First-principles data

SevenNet-0 (machine-learned potential) gives Al₃InP₄ (#215) a volume per atom of 22 Å³/atom.
revPBE predicts that Li₄MnVCo₂P₄ (#121) has a net spin moment of 0.2 μB per atom.
DFT-PBE predicts that a neutral interstitial H atom (Hᵢ) in SnSiO₄ (#20) (simulation box of 24 atoms) has a net spin magnetization integrated over the cell of 1 μB and a maximum atom-resolved spin moment of 0.348 μB.
HSE06@PBE gives Mg₂BeCd₂Te₅ (#8) a computed width of the largest electronic gap close to EF of 2.160 eV and a computed E_gap (HOMO-LUMO) of 2.160 eV.
DFT-PBEsol predicts that a neutral interstitial Cu atom (Cuᵢ) in ZnGeCSe (#24) (simulation box of 32 atoms) has a largest displacement magnitude among host-lattice atoms of 0.131 Å.
DFT-PBEsol predicts that the (11-20) surface of CdZnSe2 (R3m) (6.2 Å film) has a computed lowest direct bandgap of 1.660 eV. Experimentally, bulk CdZnSe2 (alloy, F-43m) has a band gap of 2.1 eV (experimental value quoted from Adachi's 2009 compilation).
DFT-r2SCAN predicts that a (001) film of FeCo₂ (approximately 8 Å in thickness, {0001}-oriented in the parent hexagonal frame, ruthenium in place of the outermost iron) has a work function of 5.2 eV.
DFT-r2SCAN gives Ni₄GeSi₃ (#25) a D(E) averaged from about 0.4 eV below to about 0.4 eV above EF of 0.278 states/eV per atom.